Simulation summary

Calculations on ordered Hf₀.₂₅Ti₀.₇₅S₂ in Cm with GFN1-xTB (tight binding) (remark: doubtful: it relaxed to a cell whose proportions differ from the given one's by over 8%) yield an atomic volume of 21 Å^3/atom. With SevenNet-l3i5 (machine-learned potential), we obtain for WTaVC₃ in P3m1 an atomic volume of 10 Å^3/atom. Calculations on TlSe-type In₀.₅Ga₀.₅Se (+1.5% isotropic strain within the (110) plane) with WC yield an atomic volume of 25 Å^3/atom. With DFT-PBE, we obtain for cubic TiS₂ (+0.75% isotropic strain within the (001) plane) an atomic volume of 20 Å^3/atom. Experiment gives unstrained TiS2 (C2/m) a volume of 39.12 Å³/atom (diffraction). With AM05, we obtain for wurtzite Si₀.₅Ge₀.₅ an atomic volume of 21 Å^3/atom. Calculations on BAs in P63/mmc with DFT (LDA) yield an atomic volume of 17 Å^3/atom. In experiments on BAs (F-43m), the volume is 13.63 Å³/atom (diffraction). With PET-OMat-S (machine-learned potential), we obtain for MnP-type CrP (+0.75% isotropic strain within the (001) plane) an atomic volume of 12 Å^3/atom. In experiments on unstrained CrP (Pnma), the volume is 12.47 Å³/atom (diffraction). With DFT-r2SCAN, we obtain for TaSi₅C₆ in P3m1 an atomic volume of 11 Å^3/atom. With DFT-PBEsol, we obtain for AgMgN in Pnma (-1.6% strain applied along the [100] axis) an atomic volume of 13 Å^3/atom. Calculations on ScYO₃ in P6₃/mmc with PET-MAD-S 1.6 (machine-learned potential) yield an atomic volume of 14 Å^3/atom. Calculations on Ru (under 4 GPa) with EAM (force field) yield an atomic volume of 13 Å^3/atom. Experiment gives Ru (P63/mmc) at ambient pressure a volume of 13.57 Å³/atom (diffraction). Calculations on monoclinic HfO2 in P21/c (-2% biaxial strain in the (001) plane) with DFT-PBE yield an atomic volume of 12 Å^3/atom. In the lab, unstrained HfO2 (P21/c) shows a volume of 11.53 Å³/atom (diffraction). Calculations on ordered Cd₀.₅Hg₀.₅S₀.₅Se₀.₅ in R3m (-3% isotropic strain within the (0001) plane) with Stillinger-Weber (force field) yield an atomic volume of 25 Å^3/atom. Calculations on Ge₃C in Cm with DFT-PBEsol yield an atomic volume of 17 Å^3/atom. Calculations on VNb₂Hf₂N₅ in I4/mmm with PET-OMat-S (machine-learned potential) yield an atomic volume of 11 Å^3/atom. With DFT-PBE, we obtain for fcc Co (+0.75% strain applied along the [111] axis) an atomic volume of 11 Å^3/atom. As measured, unstrained Co (Fm-3m) has a volume of 11.13 Å³/atom (291 K, diffraction).